Cu3FeRh4O9 (R3m) was studied in r²SCAN+U, where its density ρ equals 6.77 g/cm^3 and its energy above the convex hull of competing phases equals 20 meV atom⁻¹.
TiRu2O6 (P-421m) was studied in r2SCAN meta-GGA, where its site magnetic moment (max.) equals 1.05 Bohr magnetons, its magnetization equals 0.00 T and its absolute value of the spin polarization at EF equals 0.00 %.
chromium monoboride (Pnma) was studied in r2SCAN meta-GGA, where its formation enthalpy equals -0.39 eV atom⁻¹. When CrB (Cmcm) is measured, the formation enthalpy is -75.31 kJ/mol (298 K).
PdBe2Br4Cl2 (C2/m) was studied in optB86b-vdW, where its net spin moment equals 0.00 Bohr magnetons per atom.
Within r²SCAN+rVV10, LaScSb (I4/mmm) (no spin) is found to have a cell volume per atom of 28.5 Å^3/atom.
Within rev-vdW-DF2, SnGaSe2 (P3m1) is found to have a formation enthalpy of -0.46 eV atom⁻¹.
Mn3GeC (Cmcm) was studied in r2SCAN meta-GGA, where its density ρ equals 7.01 g/cm^3, its crystal binding energy relative to isolated atoms equals 4.39 eV atom⁻¹ and its DOS at EF equals 0.372 per eV per atom.
Within r2SCAN meta-GGA, CrPa2Si2 (Cmcm) is found to have a site magnetic moment (max.) of 2.94 Bohr magnetons, a magnetization of 0.00 T, an absolute value of the spin polarization at EF of 0.00 % and a lowest energy among non-FM spin configurations, referenced to FM of -187 meV per magnetic atom.
RhTe3 (Pnnm) was studied in r2SCAN meta-GGA, where its cell volume per atom equals 26.3 Å^3/atom.
Within r2SCAN meta-GGA, AlNiBaSi2 (R3m) is found to have a formation enthalpy of -0.47 eV atom⁻¹.
Within r2SCAN meta-GGA, YThFe4B4 (P4/mmm) is found to have a cell volume per atom of 12.5 Å^3/atom.
The (10-11) surface of BaCdInBi2 (P63/mmc) was studied in r²SCAN+rVV10 (remark: perhaps lowered by a distortion), where its surface energy γ equals 0.57 J m⁻².
CuFe2Hf5 (R-3m) was studied in the learned potential PET-OMATPES, at its own relaxed structure and not DFT's, where its MLIP-relaxed volume equals 17.80 Å^3/atom, its E_f (MLIP energies, MLIP-relaxed geometries) equals -0.036 eV atom⁻¹ and its MLIP energy above competing phases (MLIP-relaxed structures) equals 111 meV atom⁻¹.
Cu3Sc5S4 (R-3m) was studied in r2SCAN meta-GGA, where its bulk modulus B equals 102 GPa.
Within r²SCAN+rVV10, HfPbSe3 (Pnma) is found to have a cell volume per atom of 26.7 Å^3/atom.
The (11-1) surface of C5H5N3S3 (C2/c) was studied in r²SCAN+rVV10, where its surface energy γ equals 0.23 J m⁻².
CaMn2GeN4 (I-42m) was studied in r²SCAN+U, where its formation enthalpy equals -0.51 eV atom⁻¹.
Within r2SCAN meta-GGA, Ga9W (P4/nmm) is found to have a formation enthalpy of 0.05 eV atom⁻¹.
Within HSE06 hybrid DFT, In2CuLiTe4 (Pc) is found to have a computed E_gap of 1.59 eV.
zinc thioaluminate (I-4) (spin-paired calculation) was studied in r²SCAN+rVV10, where its formation enthalpy equals -1.20 eV atom⁻¹.
Within r2SCAN meta-GGA, Zn3Cu2Os (Cmmm) is found to have a net spin moment of 0.00 Bohr magnetons per atom.
Within r2SCAN meta-GGA, Cs2NiO3 (Pbcm) is found to have a shear elastic modulus of 7 GPa and a Young's modulus of elasticity of 16 GPa.
Within r2SCAN meta-GGA, CaTe (P63/mmc) is found to have a cell volume per atom of 32.8 Å^3/atom. Measurements on CaTe (Fm-3m) find a volume of 31.93 Å³/atom (diffraction).
Within r2SCAN meta-GGA, AuPd2Ni2 (P-3) is found to have a cell volume per atom of 13.8 Å^3/atom.